First-principles data

crystal	symmetry	system	theory	remark	result	experimental value
BST50 (BaSrTi2O6)	#38	+1% axial strain in the [100] direction	PBEsol	-	computed minimum direct band gap 2.250 eV	BaSrTi2O6 (alloy, Pm-3m): smallest direct gap = 3.96 eV (film, optical transmittance)
Bi7AsTe4	P3m1	-	SevenNet-0 (machine-learned potential)	doubtful: it includes the strain energy of another functional's geometry	E_form -0.1 eV per atom	-
Li6CoCl8 Suzuki phase	-	-	PBE	doubtful: the average over energy may be far from the value at the Fermi level itself, and can even change the other way	density of electronic states g(E) within roughly 0.4 eV on either side of the Fermi level 0.260 states/eV per atom; spin polarization near EF -96.68 %	-
Al3P2As	I-4m2	-	PBE	-	mh* (harmonic average over directions) 0.306 m0	-
Sn2GeSi	#25	-	PET-MAD-S 1.6 (machine-learned potential)	-	GH 28.52 GPa; Hill Young's modulus EH 72.65 GPa	-
K4CrPtF12	#166	-	r2SCAN	doubtful	density of electronic states g(E) within roughly 0.4 eV on either side of the Fermi level 0.209 states/eV per atom; spin polarization near EF 89.68 %	-
Co2Cu3Al2	#160	+1% (0001) biaxial strain	PBEsol	-	unit cell dimension a 2.636 Å; cell length c 42.43 Å; density ρ 7.074 g/cc; average nearest-neighbour interatomic distance 2.503 Å; minimum first-shell distance around Co 2.426 Å; longest Co bond length in the first coordination shell 2.636 Å	-
CuAu-I ordered InGaAs2	#115	-	MACE-MPA-0 (machine-learned potential)	-	GH 24.60 GPa; Hill Young's modulus EH 64.32 GPa; relative energy vs. the Cm polymorph 3.57 meV/atom; Poisson's ratio from the Hill-averaged bulk and shear moduli 0.307; empirical Vickers hardness estimate 3.715 GPa; longitudinal sound velocity vl (polycrystalline) 4.131 km/s	-
SnSi3	#31	+1.8% [010]/[100] shear strain	HSE06	-	computed minimum direct band gap 0.811 eV	-
SbGaS2Te	#44	under 1 GPa pressure	PBE0	-	computed minimum direct band gap 1.012 eV	-
SiGe	#25	-	optB88-vdW	-	bulk modulus B0 72 GPa	-
Hf3ZrO8	#25	-	LDA	-	density ρ 9.856 g/cc; average nearest-neighbour interatomic distance 2.055 Å; unit cell dimension a 3.536 Å; lattice parameter b 7.071 Å; cell length c 5.085 Å; ⟨dNN⟩ (Zr site, 4-fold coordination) 2.068 Å	-